Simulation summary

* BaAuBi in P6<sub>3</sub>/mmc: PBEsol+D3(BJ) (remark: doubtful: it includes the strain energy of another functional's geometry) ΔE<sub>f</sub> -0.79 eV per atom
* silicon(IV) oxide in Pccn: CHGNet 0.3.0 (machine-learned potential) mean atomic volume 14.0 Å^3/atom; vs experiment: SiO2 (P3221): volume 12.57 Å³/atom (diffraction)
* MgMn<sub>3</sub>Se<sub>4</sub> in P-4m2: DFT-LDA conduction-band effective mass 1.64 m_e
* BaTiTe3 in P63/mmc: SevenNet-0 (machine-learned potential) bulk modulus B<sub>0</sub> 29 GPa
* ordered PbSe<sub>0.6</sub>Te<sub>0.4</sub> in C2/m, -2.4% biaxial strain in the (0001) plane, other dimensions held: GFN1-xTB (tight binding) E<sub>strain</sub> 21.28 meV atom⁻¹, mean in-plane normal stress in the tension-positive convention -5.347 GPa
* In<sub>4</sub>GaAs<sub>3</sub>N<sub>8</sub> in P3m1: r2SCAN meta-GGA ρ<sub>calc</sub> 6.135 g/cm^3, mean NN distance 2.041 Å, unit cell dimension a 3.603 Å, c-axis length 20.85 Å, mean distance d<sub>avg</sub> of the 4 nearest atoms from the As site 2.062 Å
* empressite (AgTe), -2.4% biaxial strain in the (001) plane: DFT (PBE) conduction-band effective mass 0.16 m_e
* Sb<sub>2</sub>AlAs<sub>3</sub> in I-4m2: PET-OMAD-S (machine-learned potential) mean atomic volume 28.0 Å^3/atom